Within DFT (PBEsol), monoclinic GaAl3AsSb3 (Cm, monoclinic) (under biaxial strain of +2% in the (100) plane, other dimensions fixed) (remark: doubtful: the gap is so narrow that the bands may be inverted) is found to have a mean electron effective mass of 0.04 m_e.
Within DFT (PBE), monoclinic Al4N3F3 (C2, monoclinic) (+1% (001) biaxial strain) is found to have a calculated smallest direct gap of 3.012 eV.
Within mBJ, tetragonal LiMg6InO8 (P4/mmm, tetragonal) (keeping the LiMg6GaO8 lattice) (remark: doubtful) is found to have a hole mass (harmonic mean over directions) of 1.880 m_e.
orthorhombic WVO4 (Cmmm, orthorhombic) was studied in PET-OMat-S (machine-learned potential) (remark: doubtful: it relaxed to a cell whose proportions differ from the given one's by over 8%), where its volume equals 11 Å³/atom.
Within DFT (PBE), rhombohedral ScLa2AlO6 (R3, rhombohedral) is found to have a volume of 14 Å³/atom.
tetragonal PdMg (P4/mmm, tetragonal) was studied in DFT (PBE), where its density of states within about 0.2 eV of the Fermi level equals 0.328 states/eV per atom and its mean Fermi velocity equals 7.675 10⁵ m/s.
Within DFT (r2SCAN), trigonal HfSnS3Se (P3m1, trigonal) is found to have a calculated smallest direct gap of 1.500 eV.
Within TPSS, orthorhombic GeS (Cmcm, orthorhombic) is found to have a calculated smallest direct gap of 1.030 eV. Experimentally, GeS (Pnma) has a smallest direct gap of 1.6 eV (single crystal, room-temperature absorption).
NaLiTiCoO4 (Cm) (+4.5% shear strain between [001] and [010]) was studied in DFT (PBE), where its mean distance to the nearest neighbour equals 2.004 Å, its shortest distance from Na to its first shell of neighbours equals 2.286 Å and its longest distance from Na to its first shell of neighbours equals 2.408 Å.
Within DFT-LDA, tetragonal Ba2ZrTiO6 (I4mm, tetragonal) (keeping the Pb2ZrTiO6 lattice) is found to have a lowest optical phonon at the zone centre (negative if imaginary) of 91.78 cm⁻¹, a mean electronic relative permittivity of 5.674, a long-wavelength refractive index (mean over directions) of 2.382 and a birefringence (extraordinary less ordinary index) of -0.021.
orthorhombic GaAlAsSb (Pmm2, orthorhombic) was studied in DFT (PBEsol), where its volume equals 26 Å³/atom.
Within DFT (PBEsol), hcp La (P63/mmc, hexagonal) (+0.8% (0001) biaxial strain) is found to have a lattice constant a of 3.696 Å, a lattice constant c of 5.900 Å, a density of 6.611 g/cm³, a mean distance to the nearest neighbour of 3.641 Å, a shortest distance from La to its first shell of neighbours of 3.641 Å and a longest distance from La to its first shell of neighbours of 3.696 Å. In the lab, unstrained La (phase not stated) shows a density of 6200 kg/m³ (polycrystal, 100 K).
monoclinic Nb2AsP (Pc, monoclinic) (+0.5% [010] uniaxial strain) was studied in DFT (PBE), where its calculated band gap equals 0.0 eV.
Within AM05, orthorhombic CuGaAsCl (I212121, orthorhombic) is found to have a calculated smallest direct gap of 0.330 eV.
Within SCAN, CrSi (Pm-3m) (remark: doubtful: it includes the strain energy of another functional's geometry) is found to have a formation energy of -0.1 eV/atom. In experiments on CrSi (P213), the formation enthalpy is -15 kcal/mol, or -0.325 eV/atom (298 K).
Within rSCAN, TiAl (P4/nmm) (-1% uniaxial strain along [100]) is found to have a volume of 16 Å³/atom.
monoclinic Pd2TeSe3 (P21, monoclinic) (-2.25% (010) biaxial strain) was studied in DFT-LDA, where its calculated band gap equals 0.0 eV.
Within hybrid DFT (HSE06), a sheet of InGaSe2 is found to have a calculated smallest direct gap of 2.675 eV.
tetragonal CeAgCuGe2 (I-4m2, tetragonal) (-1% (001) biaxial strain) was studied in DFT (PBE), where its strain normal to the (001) plane equals 0.991 %.
Within PET-OMat-S (machine-learned potential), orthorhombic Si5C3Ge2 (Imm2, orthorhombic) (under biaxial strain of +3% in the (001) plane, other dimensions fixed) is found to have an energy relative to the unstrained cell of 21.60 meV/atom and a mean in-plane stress, positive in tension of 7.734 GPa.
monoclinic IrPtSi2 (P21/m, monoclinic) (+1.5% (010) biaxial strain) was studied in PET-MAD-S 1.6 (machine-learned potential), where its energy relative to the unstrained cell equals 6.934 meV/atom and its mean in-plane stress, positive in tension equals 4.980 GPa.
tetragonal Bi2Pd (I4/mmm, tetragonal) was studied in r2SCAN+rVV10 (remark: without LO-TO splitting), where its highest zone-center phonon frequency equals 99 cm-1.
fcc Ag was studied in PBE+D3(BJ), where its bulk modulus equals 112 GPa. Experimentally, Ag (Fm-3m) has a bulk modulus of 105 GPa (adiabatic).
zircon-type ZrSiO4 (+1.5% (100) biaxial strain) was studied in PET-OMAD-S (machine-learned potential), where its volume equals 11 Å³/atom. Measurements on unstrained ZrSiO4 (I41/amd) find a volume of 10.90 Å³/atom (diffraction).